DFT results

Calculations on hexagonal WO3 in P6/mmm with PBE yield a mean atomic volume of 15.4 Å³/atom. Experiment gives WO3 (P6/mmm) a volume of 14.99 Å³/atom (diffraction).
With PBE, we obtain for cubic LiMoCs$_{2}$F$_{6}$ in Fm-3m (remark: doubtful: the cell is unstable against strain in DFT) an elastic stiffness c11 of 29.83 GPa, an elastic stiffness c12 of 36.76 GPa and an elastic stiffness c44 of 25.39 GPa.
Calculations on Na3AsS4 in P-43m with PBEsol yield a heat of formation of -0.72 eV per atom.
Calculations on cubic MnAu in Pm-3m (on the lattice of NiMn) with WC yield a DOS within ~0.2 eV of E$_{F}$ of 0.929 states/eV per atom, a ⟨v$_{F}$⟩ of 3.924 10⁵ m/s, a spin polarisation in the vicinity of the Fermi level of -57.06 % and a highest spin moment of any atom of 3.025 Bohr magnetons. In experiments on unstrained MnAu (body-centred tetragonal, c/a < 1, P4/mmm), the ordered moment is 4.2 μB (for Mn).
Calculations on alpha-AlH$_{3}$ (-0.8% biaxial strain in the (0001) plane) with PBEsol yield a strain energy E$_{s}$ of 0.448 meV/atom and an average in-plane stress (tensile positive) of -0.627 GPa.
Calculations on pyrochlore Zr$_{2}$Lu$_{2}$O$_{7}$ with HSE06 yield a computed energy gap of 3.87 eV.
With HSE06@PBE, we obtain for monoclinic W$_{2}$AgLaO$_{8}$ in C2/m (-2% biaxial strain in the (001) plane) a computed energy gap of 4.63 eV.
With PW91, we obtain for rhombohedral Sn$_{2}$CuAuNi$_{4}$ in R-3m (+4.5% biaxial strain in the (0001) plane) a DOS within ~0.2 eV of E$_{F}$ of 0.552 states/eV per atom.
Calculations on B2 AlCo (at 9 GPa) with r²SCAN yield a mean atomic volume of 10.8 Å³/atom.
Calculations on face-centered cubic Al (started as I4/mmm) with PET-OMat-S (machine-learned potential) yield a modulus of rigidity (Hill average) of 26.71 GPa, an E$_{VRH}$ of 71.72 GPa, an elastic stiffness c11 of 104.4 GPa, an elastic stiffness c12 of 61.81 GPa, an elastic stiffness c44 of 31.09 GPa and an E − E$_{fcc}$ of 0.00 meV/atom. In the lab, it shows a shear modulus of 25 GPa (approximate), a Young's modulus of 70 GPa (fcc), a C11 of 107 GPa (fcc, single crystal), a C12 of 61.3 GPa (fcc) and a C44 of 28.2 GPa (300 K).
Calculations on tetragonal ZnMg$_{3}$O$_{4}$ in P4/mmm (-3% uniaxial strain along [001]) with PBEsol yield a strain energy E$_{s}$ of 7.076 meV/atom and an axial stress under uniaxial loading (tensile positive) of -8.246 GPa.
With PBEsol, we obtain for BaCaTi$_2$O$_6$ in Amm2 a density of 5.048 g/cm3, a mean nearest-neighbour distance of 2.024 Å, a length of lattice vector a of 7.782 Å, a lattice parameter b of 5.561 Å, a c-axis lattice parameter of 5.611 Å and an avg. NN distance at the Ca site (12 neighbors) of 2.747 Å.
Calculations on tetragonal Ni$_{3}$YSr$_{2}$O$_{8}$ in P4/mmm with PBE+U yield a net magnetic moment μ of 0.21 μ_B/atom.
With PBE, we obtain for orthorhombic AlAgSeS in I2$_{1}$2$_{1}$2$_{1}$ (-2% biaxial strain in the (001) plane) a strain energy E$_{s}$ of 3.456 meV/atom and an average in-plane stress (tensile positive) of -1.189 GPa.
Calculations on 2H-Ag with PBE yield a DOS within ~0.2 eV of E$_{F}$ of 0.284 states/eV per atom and a ⟨v$_{F}$⟩ of 13.45 10⁵ m/s.
Calculations on cubic AlCuBaH$_{6}$ in F-43m with PET-OMat-S (machine-learned potential) yield a heat of formation of -0.15 eV per atom.